DFT results

## Zr2VZn3 (space group R-3m)
PBE results
magnetization M: 0.1 Bohr magnetons per atom

## CeLaTe6 (space group Amm2)
PBE+D3 results
magnetization M: 0.1 Bohr magnetons per atom

## MnBi2Te4 (space group R-3m), ultrathin sheet, 1 layer
TPSS results
magnetization M: 0.7 Bohr magnetons per atom

## MnNiP (space group Pnma)
PBE results
magnetization M: 0.7 Bohr magnetons per atom

## Co, (0001) film, about 14 Å thick, with Fe for the outermost Co
PBE results
magnetization M: 1.9 Bohr magnetons per atom

## B20 manganese silicide
PBE results
magnetization M: 0.5 Bohr magnetons per atom
lab value: saturation moment per atom 0.2 μB (B20, spontaneous moment per Mn; helimagnetic in zero field)

## FeVS2Te2 (space group Cm)
vdW-DF-C09 results
magnetization M: 0.1 Bohr magnetons per atom

## MnNiAl2 (space group P4/mmm)
rev-vdW-DF2 results
magnetization M: 0.5 Bohr magnetons per atom
lab value: Ni0.5Mn0.5Al (alloy, Pm-3m): saturation moment per atom 0.385 μB (4 K, vibrating sample magnetometry)

## hcp Ni (space group P63/mmc), (0001) surface, 8.0 Å film
PBEsol results
magnetization M: 0.7 Bohr magnetons per atom

## MnNiTe2 (space group R3m), sheet, 3 layers
rev-vdW-DF2 results
magnetization M: 0.8 Bohr magnetons per atom

## RuFe(110) (space group Pm-3m), 4.2 Å film
PBE results
magnetization M: 1.4 Bohr magnetons per atom

## CuVOTe(100) (space group P4/nmm), 3.6 Å film
PBEsol results
magnetization M: 0.5 Bohr magnetons per atom

## elemental chromium, (001)-oriented slab, about 10 Å thick, with Co for the outermost Cr
LDA results
magnetization M: 0.3 Bohr magnetons per atom

## dicobalt silicide (space group Pnma)
PBEsol results
magnetization M: 0.1 Bohr magnetons per atom

## VSnSe4 (space group P2/m), ultrathin sheet, 1 layer
PBE+D3(BJ) results
magnetization M: 0.2 Bohr magnetons per atom

## vanadium(IV) oxide(010) (space group Pnma), 7.7 Å film
PBE results
magnetization M: 0.3 Bohr magnetons per atom